DFT results

PBE+D3 predicts that Na2WO4 [Fd-3m] has a V/N of 13.6 Å³/atom. Measurements on Na2WO4 (Fd-3m) find a volume of 13.59 Å³/atom (298 K, diffraction).
HISS gives monoclinic KSb [P21/c, no. 14] (r2SCAN+rVV10 optimized structure) a calculated smallest direct band-gap energy Eg,dir of 1.40 eV. As measured, it has a band gap of 0.9 eV.